We ran vdW-DF3-opt1 on BeCdSSe (Pmm2, orthorhombic) and found that its mean atomic volume is 20 Å^3/atom.

We ran DFT (PBEsol) on K2NiF4-type Ca<sub>2</sub>SiO<sub>4</sub> (uniaxially strained by +0.8% along [110]) and found that its mean atomic volume is 11 Å^3/atom. As measured, unstrained Ca2SiO4 (P21/c) has a volume of 12.33 Å³/atom (diffraction).

We ran r²SCAN+D4 on Cs<sub>2</sub>Rb<sub>2</sub>AuBr<sub>3</sub> (Cmmm, orthorhombic) and found that its mean atomic volume is 45 Å^3/atom.

When SrNiAgGa (R3m, rhombohedral) is calculated with r²SCAN+rVV10, the mean atomic volume is 21 Å^3/atom.

We ran r²SCAN+rVV10 on SrNi<sub>2</sub>Zn<sub>2</sub> (Fmmm, orthorhombic) and found that its mean atomic volume is 17 Å^3/atom.

When Co2HfSi2 (I4/mmm) is calculated with PET-OMAD-S (machine-learned potential), the mean atomic volume is 13 Å^3/atom.

When RuCd<sub>2</sub> (P4/mmm, tetragonal) is calculated with DFT-LDA, the mean atomic volume is 20 Å^3/atom.

We ran DFT (PBEsol) on TaCuGeSi (P4/nmm, tetragonal) and found that its mean atomic volume is 14 Å^3/atom.

When TiCu4 (I4/m) is calculated with PET-MAD-S 1.6 (machine-learned potential), the mean atomic volume is 12 Å^3/atom.

We ran HISS on NbCrN (P4/nmm, tetragonal) (uniaxially strained by +2% along [001]) and found that its mean atomic volume is 11 Å^3/atom. Measurements on unstrained NbCrN (P4/nmm) find a volume of 11.36 Å³/atom (diffraction).

We ran N12 on Ga<sub>5</sub>PBi<sub>3</sub>Sb (R3m, rhombohedral) and found that its mean atomic volume is 29 Å^3/atom.

When Sr2IrPtCN (F222) is calculated with DFT (PBEsol), the mean atomic volume is 19 Å^3/atom.

When Na3Cu2AuC6 (C2/m) is calculated with optB88-vdW, the mean atomic volume is 17 Å^3/atom.

We ran PBEsol+D3 on InS (Pnnm, orthorhombic) (remark: doubtful: it relaxed to a cell whose proportions differ from the given one's by over 8%) and found that its mean atomic volume is 22 Å^3/atom. Experiment gives it a volume of 23.29 Å³/atom (diffraction).

We ran PET-MAD-S 1.6+D3(BJ) (machine-learned potential) on La<sub>4</sub>SeS<sub>3</sub>At<sub>4</sub> (Cm, monoclinic) and found that its mean atomic volume is 37 Å^3/atom.

When Rb<sub>2</sub>MgZnSTe<sub>2</sub> (Cm, monoclinic) is calculated with DFT (PBEsol), the mean atomic volume is 32 Å^3/atom.